DFT-HSE06 gives orthorhombic Sc-Ni-Cu compound Sc3NiCu2 (#65) (biaxial ε∥ = +1.5%, (001) plane) a calculated band gap of 0.00 eV.

LDA (VWN) predicts that cubic niobium chromium carbide Nb3CrC4 (#221) (biaxial ε∥ = +1%, (001) plane) has a calculated band gap of 0.00 eV.

HSE06+D3 gives ZrSe2Br2 (C2/m) (-1.2% biaxial strain in the (001) plane) a calculated band gap of 2.09 eV.

DFT-HSE06 gives Ti2N2Se (P-3m1) (on the lattice of Zr2N2Se) a calculated band gap of 0.00 eV.

DFT-HSE06 predicts that hexagonal titanium germanide TiGe (#187) (in the SnGe lattice) has a calculated band gap of 0.00 eV.

DFT-HSE06 gives tetragonal Ba4BiTe2Br (#139) (in the Sr4BiTe2Br lattice) a calculated band gap of 0.57 eV.

PBEsol+DMFT predicts that orthorhombic ordered MnSn0.5Si0.5 (#65) has a calculated band gap of 0.00 eV.

DFT-HSE06 gives tetragonal ordered AgGa0.5Al0.5S2 (#82) a calculated band gap of 2.71 eV.

DFT-HSE06 predicts that Ag3SbTe4 (I-42m) (remark: doubtful) has a calculated band gap of 0.30 eV.

DFT-HSE06 gives tetragonal InGa2P2As (#119) (biaxially strained by +3.6% in the (001) plane, cell otherwise fixed) a calculated band gap of 1.06 eV.

DD-RSH-CAM gives rhombohedral ordered In0.5Al0.5N (#160) (biaxial ε∥ = +0.8%, (10-10) plane) a calculated band gap of 1.97 eV. In the lab, In0.5Al0.5N (alloy, wurtzite, P63mc) shows an optical gap of 2.56 eV (film, sputtered on sapphire, degenerate n-type 10^20-10^21 cm-3, Burstein-Moss shifted).

BLYP gives AgGa3As2Te2 (P-4m2) a calculated band gap of 0.00 eV.

DFT-HSE06 predicts that Ag4Al (C2/m) (on the lattice of Ag4In) has a calculated band gap of 0.00 eV.

evGW0@r2SCAN predicts that tetragonal LiLa2CuO2S2 (#115) (biaxially strained by +1.6% in the (100) plane, cell otherwise fixed) has a calculated band gap of 3.58 eV.

SOGGA11-X gives CaSe2 (C2/c) a calculated band gap of 3.17 eV.

DFT-r2SCAN predicts that triclinic ordered Sn0.25Ge0.75S2 (#1) has a calculated band gap of 2.52 eV.

revPBE0 gives hexagonal magnesium nitride Mg3N2 (#194) (biaxial ε∥ = +1%, (0001) plane) a calculated band gap of 3.17 eV. In experiments on unstrained Mg3N2 (Ia-3), the band gap is 2.8 eV.

vdW-DF3-opt2 gives Zr3Ti6CN2 (C2/m) a calculated band gap of 0.00 eV.

HISS gives tetragonal Pt-Au compound PtAu (#129) a calculated band gap of 0.00 eV. In the lab, Au0.5Pt0.5 (alloy) shows a band gap of 0 eV (metallic, no gap).

DFT-HSE06 gives LiYSe2 (P3m1) a calculated band gap of 3.00 eV.

PBEsol+DMFT gives orthorhombic titanium selenide Ti3Se (#63) a calculated band gap of 0.00 eV.

DFT-HSE06 predicts that monoclinic ordered Rb0.5Na0.5AgSeTe2 (#5) has a calculated band gap of 0.68 eV.

DFT-PBEsol gives cubic magnesium oxide MgO (#225) a calculated band gap of 4.62 eV. As measured, it has a band gap of 7.5 eV (cubic).

DFT (LDA) predicts that hexagonal HfZrCS (#187) has a calculated band gap of 0.00 eV.

HISS gives orthorhombic Mn-Pt compound MnPt5 (#65) a calculated band gap of 0.00 eV.

vdW-DF-C09 gives orthorhombic lead tin sulfide PbSnS2 (#38) a calculated band gap of 0.54 eV. Experiment gives PbSnS2 (Pnma) an optical gap of 1.05 eV.

r2SCAN+rVV10 predicts that kesterite-type Cu2ZnGeS4 (biaxial ε∥ = +3%, (100) plane) has a calculated band gap of 0.90 eV. In the lab, unstrained Cu2ZnGeS4 (I-4) shows a band gap of 2.07 eV (300 K, optical transmission).

HSE06+D3 gives monoclinic AlBrI2 (#8) a calculated band gap of 3.36 eV.

PBEsol+SOC predicts that trigonal yttrium silver selenide YAgSe2 (#156) has a calculated band gap of 1.40 eV.

DFT-PBEsol predicts that orthorhombic Fe-Co-Ni compound Fe3CoNi (#63) has a calculated band gap of 0.00 eV.

DFT (LDA) gives tetragonal Ba-Li-In compound BaLiIn3 (#119) a calculated band gap of 0.00 eV.

mBJ predicts that orthorhombic AlBP2 (#31) (+2.4% strain along the [001] axis, no transverse cell relaxation) has a calculated band gap of 1.36 eV.